Calculated properties

Q: What does PBEsol give for fluorite PrO2 (Fm-3m) (pressure: 8 GPa)?
A: The density of states within about 0.2 eV of the Fermi level is 2.497 states/eV per atom, the mean Fermi velocity is 0.486 10⁵ m/s, the spin polarisation near the Fermi level is 100 % and the largest spin moment on one atom is 1.105 μB.
In experiments on PrO2 (Fm-3m) at ambient pressure, the ordered moment is 0.6 μB (for Pr, low temperature, approximate value).

Q: What does MACE-MPA-0 (machine-learned potential) give for Na2MnSnTe4 (Cm) (applied [010]–[100] shear of +1.8%)?
A: The energy relative to the unstrained cell is 0.192 meV/atom and the shear stress is 0.113 GPa.

Task: estimate the PBE result for a free-standing 2D crystal of BiVBr6 (+3% uniaxial strain along the shortest lattice vector).
Answer: magnetic moment 0.25 μB/atom

Task: estimate the PBE result for L12-ordered PtFe3.
Answer: density 11.58 g/cm³, mean distance to the nearest neighbour 2.639 Å, lattice constant a 3.733 Å and mean distance from the Fe site to its 12 nearest neighbours 2.639 Å
Experimentally, it has a = 3.727 Å.

Q: What does PBE give for Lu2InGaO6 (P-6m2)?
A: The volume is 13.0 Å³/atom.

Q: What does HSE06@PBE give for Bi3Te2Se (P3m1) (remark: doubtful: the step to a band edge, which was taken from another method's bands, may not hold here)?
A: The computed smallest direct gap is 0.399 eV.

Q: What does mBJ give for Cs3AgO (P6_3/mmc) (under biaxial strain of -3% in the (10-10) plane, other dimensions fixed) (remark: doubtful)?
A: The electron effective mass is 0.53 m_e.

Q: What does PBEsol give for WMoC2 (Pmm2) (applied [100]–[010] shear of +2.25%)?
A: The density of states within about 0.2 eV of the Fermi level is 0.188 states/eV per atom, the mean Fermi velocity is 5.057 10⁵ m/s, the energy relative to the unstrained cell is 4.850 meV/atom and the shear stress is 6.713 GPa.

Task: estimate the PBE result for Ba2SrTi3O9 (P4mm) (biaxially strained by -2.4% in the (001) plane).
Answer: strain normal to the (001) plane 5.787 %

Q: What does LDA give for Re2S3Te (P3m1)?
A: The density of states within about 0.2 eV of the Fermi level is 0.855 states/eV per atom and the largest spin moment on one atom is 0.000 μB.

Q: What does HSE03 give for Sb2SeTe2 (C2/m) (under biaxial strain of +1.5% in the (001) plane, other dimensions fixed)?
A: The computed smallest direct gap is 0.289 eV.
Experiment gives unstrained Sb2SeTe2 (alloy, R-3m) a band gap of 0.38 eV (4.2 K, infrared transmission).

Q: What does PBEsol give for Ga3AlAs4 (P3m1) (+0.5% biaxial strain in the (0001) plane)?
A: The strain normal to the (0001) plane is -0.217 %.

Task: estimate the PBEsol result for HfSnS4 (Cmmm).
Answer: longest distance from S to its first shell of neighbours 2.639 Å

Q: What does PBE give for Pb6SnSe7 (I4/mmm) (under uniaxial strain of -2% in the [001] direction) (remark: doubtful: the gap is so narrow that the bands may be crossed or inverted)?
A: The computed smallest direct gap is 0.131 eV.

Task: estimate the PET-OMat-S (machine-learned potential) result for MoSiC2 (P3m1).
Answer: shear modulus (Hill average) 61.00 GPa, Young's modulus (Hill average) 166.5 GPa, elastic constant C11 294.0 GPa, elastic constant C12 151.8 GPa, elastic constant C13 142.9 GPa and elastic constant C33 399.7 GPa

Task: estimate the LDA result for CdZnSe2 (P-3m1).
Answer: volume 23.9 Å³/atom